Computed values

Q: What does r2SCAN meta-GGA give for Sr8PN3I4 (R-3m)?
A: The mass density is 4.58 g/cm^3, the E_hull (compound itself excluded from the hull) is 41 meV per atom and the E_coh is 3.68 eV atom⁻¹.

Task: estimate the r²SCAN+rVV10 result for Rb4ICl3 (Im-3m).
Answer: ΔH_f -2.09 eV atom⁻¹

Q: What does r²SCAN+rVV10 give for a (110)-oriented surface of BaCa intermetallic (Pm-3m)?
A: The surface energy is 0.44 J m⁻².

Q: What does r²SCAN+rVV10 give for hafnium(I) chloride (HfCl) (R-3m)?
A: The mass density is 8.21 g/cm^3, the E_hull (compound itself excluded from the hull) is -128 meV per atom, the E_coh is 5.53 eV atom⁻¹ and the total density of states (TDOS) at E_F is 0.18 per eV per atom.

Q: What does r²SCAN+rVV10 give for Cs2Mg2W3O12 (cesium magnesium tungsten oxide) (P2_13)?
A: The mass density is 5.54 g/cm^3, the E_hull (compound itself excluded from the hull) is 14 meV per atom and the E_coh is 5.97 eV atom⁻¹.

Task: estimate the r2SCAN meta-GGA result for a hydrogen interstitial defect (H_i) in BaSrAl6 intermetallic (Amm2).
Answer: binding energy of a single interstitial H atom 0.48 eV, excess volume of the cell with one added H atom over the pristine cell -1.4 Å³ and change in total magnetization of the cell upon insertion of one H atom 0.00 Bohr magnetons

Q: What does r2SCAN meta-GGA give for Mg2Pt2BiSb (magnesium platinum bismuth antimonide) (R3m)?
A: The mean atomic volume is 21.7 Å3/atom.

Task: estimate the r2SCAN meta-GGA result for C15 LaRu2 (Fd-3m).
Answer: mass density 10.01 g/cm^3, E_coh 5.61 eV atom⁻¹ and total density of states (TDOS) at E_F 0.95 per eV per atom

Q: What does r2SCAN meta-GGA give for CsKMg2F6 (cesium potassium magnesium fluoride) (P-6m2)?
A: The mass density is 3.38 g/cm^3, the E_hull (compound itself excluded from the hull) is 95 meV per atom and the E_coh is 4.46 eV atom⁻¹.

Q: What does learned potential, on a structure that it relaxed and DFT didn't give for the Rh3Sb2Te6 (10-11) surface (R-3)?
A: The hydrogen adatom adsorption energy E_ad predicted by an ML potential on its own relaxed structure is -0.11 eV, the sulfur adatom adsorption energy E_ad predicted by an ML potential on its own relaxed structure is 0.20 eV and the difference in adsorption energies E_ad(H) − E_ad(S) predicted by an ML potential on its own relaxed structures is -0.31 eV.

Task: estimate the r²SCAN+rVV10 result for caesium silver antimony chloride double perovskite.
Answer: mean atomic volume 29.9 Å3/atom
In experiments on it, the volume is 30.32 Å³/atom (213 K, diffraction).

Task: estimate the VASP (PBE+U) result for the Ca-doped Ga28In8N36 layer with a thickness of 10 nm.
Answer: defect level above the VBM 0.5684 eV, log10(τ_SRH) -3.91 s and log₁₀ η_IQE (J = 10 A/cm²) 1.93 %

Q: What does r2SCAN meta-GGA give for AcIr4B4 (actinium iridium boride) (P4_2/n)?
A: The mass density is 14.28 g/cm^3, the E_coh is 6.89 eV atom⁻¹ and the total density of states (TDOS) at E_F is 0.268 per eV per atom.

Task: estimate the r2SCAN meta-GGA result for Y2B2Br (P-6m2).
Answer: calculated VBM–CBM gap 0.00 eV

Q: What does r2SCAN meta-GGA give for CsCl-type thorium monoselenide?
A: The mass density is 10.50 g/cm^3, the E_hull (compound itself excluded from the hull) is 165 meV per atom, the E_coh is 5.79 eV atom⁻¹ and the total density of states (TDOS) at E_F is 0.41 per eV per atom.
Experiment gives ThSe (NaCl type, Fm-3m) a density of 10.16 g/cm³ (X-ray density, X-ray diffraction).

Q: What does B3LYP-D3(BJ) saddle energies with OrbMol vibrations in transition-state theory give for BMe(CF3)(SMe), 300 °C?
A: The log₁₀ of the oxide selectivity S_oxide is 0.11.